First-principles data

ScCu2GaO4 [P-3m1]; GW (G0W0@PBE); theoretical band gap: 2.2 eV
In2Ga3N5 [R3m]; PET-OMat-S+D3(BJ) (machine-learned potential); lowest zone-center optical phonon frequency (negative if imaginary): 60.87 1/cm
ZrTiSi2 [Pmmn]; optB88-vdW; density of electronic states g(E) within roughly 0.2 eV on either side of the Fermi level: 0.433 states/eV per atom
rutile tin dioxide [P42/mnm], -1.5% uniaxial strain along [001]; GGA-PBE; average transverse strain: 0.552 %
FeCoPd2 [I-4m2]; MACE-MPA-0 (machine-learned potential); second-order elastic constant C44: 97.32 GPa; VRH Poisson's ratio: 0.350
WMo3S3Se5 [P3m1], +1.6% biaxial strain in the (0001) plane; HSE06@PBE; theoretical band gap: 0.8 eV
β-platinum dioxide [Pnnm]; GGA-PBE; lattice parameter a: 4.546 angstrom; unit-cell parameter b: 4.595 angstrom; unit-cell edge length c: 3.181 angstrom; mass density: 11.35 g/cm3; mean distance to the closest neighbouring atom: 2.030 angstrom; shortest bond length from Pt to its first coordination sphere: 2.030 angstrom; vs expt.: a = 4.484, b = 4.539, c = 3.136 Å (experimental value quoted from Range et al. 1987, on the paper's own axes); PtO2 (phase not stated): density 10.2 g/cm³ (298 K)
ZnHgSeTe [Pmm2], -0.5% biaxial strain in the (100) plane; GGA-PBE; elastic strain energy: 0.420 meV/atom; half-trace of the in-plane stress tensor (compression negative): -0.389 GPa
GaNbC2 [P63mc], +3% biaxial strain in the (11-20) plane, other dimensions held; GGA-PBEsol; theoretical band gap: 0.3 eV
SrPbAsI [Pmm2], at 1 GPa; LDA; atomic volume: 41 Å³ per atom
HfZr3O8 [C222]; r²SCAN (remark: doubtful); hole conductivity effective mass (directional harmonic mean): 1.194 m_e
SnGeO4 [I41md], +3% biaxial strain in the (001) plane; GGA-PBEsol (remark: doubtful); mean electronic dielectric constant ε∞: 4.750; static refractive index n(0) averaged over directions: 2.179
La2ScTi [Pmm2]; PET-OMat-S (machine-learned potential); atomic volume: 28 Å³ per atom
tantalum dioxide, two-dimensional structure; GGA-PBE; electron work function: 5.1 eV
platinum ditelluride, two-dimensional structure; GGA-PBEsol; lowest zone-center optical phonon frequency (negative if imaginary): 130.8 1/cm
MoSi4C5 [P3m1], +0.8% uniaxial strain along [11-20]; PET-OMAD-S (machine-learned potential); elastic strain energy: 0.780 meV/atom; uniaxial stress σ (positive in tension): 2.795 GPa
lead pyrophosphate [P21/c]; GGA-PBEsol; theoretical band gap: 3.8 eV
TiHfCN [P4/mmm]; RPBE; density of electronic states g(E) within roughly 0.2 eV on either side of the Fermi level: 0.320 states/eV per atom; average Fermi velocity: 6.308 10⁵ m/s
Ga4P2AsSb [P-42m]; r²SCAN; enthalpy of formation: -0.4 eV/atom
L21 Ni2ZnGe; RPBE; atomic volume: 13 Å³ per atom
Ti4ZnGeC2 [P-6m2]; PET-OMat-S (machine-learned potential); lowest zone-center optical phonon frequency (negative if imaginary): 85.60 1/cm
Ni2RuCuAl2 [P-4m2], at 20 GPa; GGA-PBEsol; atomic volume: 13 Å³ per atom
calcium titanate [P4mm], on the lattice of SrTiO3; r²SCAN (remark: without LO-TO splitting); ω_max(Γ): 636 1/cm
α-silver orthovanadate, -0.75% biaxial strain in the (001) plane; GGA-PBEsol; lowest zone-center optical phonon frequency (negative if imaginary): 41.95 1/cm